{"compound": "1T-FeCl2", "space_group": "P-3m1", "system": "ε_biax = -3% in the (0001) plane, all other strains zero", "method": "rev-vdW-DF2", "net magnetic moment [μB/atom]": 1.3, "measured": "unstrained FeCl2 (R-3m): saturation moment per atom 1.467 μB (single crystal, in a saturating field, 4.2 K, saturation magnetisation above the metamagnetic transition)"}
{"compound": "InAl5P6", "space_group": "Pmm2", "method": "PET-MAD-S 1.6 (machine-learned potential)", "volume [Å³/atom]": 21}
{"compound": "Ge2 P2 Te1", "system": "atomically thin sheet, biaxial strain ε∥ = -2.4%", "method": "LDA", "density of states within about 0.2 eV of the Fermi level [states/eV per atom]": 0.347, "energy relative to the unstrained cell [meV/atom]": 14.38, "mean in-plane stress, positive in tension [N/m]": -4.596}
{"compound": "Li-Rh-Al compound LiRhAl2", "space_group": "Fm-3m", "system": "+1% isotropic strain within the (001) plane", "method": "PET-OMat-S (machine-learned potential)", "remark": "without LO-TO splitting", "highest zone-center phonon frequency [cm-1]": 437}
{"compound": "ordered Sn2.5Ge0.5C2", "space_group": "R3m", "method": "PET-OMAD-S (machine-learned potential)", "remark": "doubtful: it relaxed to a cell whose proportions differ from the given one's by over 8%", "elastic constant C44 [GPa]": 37.09, "Poisson's ratio (Hill average)": 0.319, "longitudinal speed of sound in a polycrystal [km/s]": 4.893, "transverse speed of sound in a polycrystal [km/s]": 2.524, "elastic Debye temperature [K]": 321.6}
{"compound": "BaCaSn2O6 (barium calcium tin oxide)", "space_group": "Amm2", "method": "r²SCAN", "volume [Å³/atom]": 14}
{"compound": "CuNbO2S", "space_group": "Cc", "method": "PBE", "volume [Å³/atom]": 14}
{"compound": "NaScRu2O6 (sodium scandium ruthenium oxide)", "space_group": "I-42m", "method": "PBEsol", "density of states within about 0.2 eV of the Fermi level [states/eV per atom]": 0.622}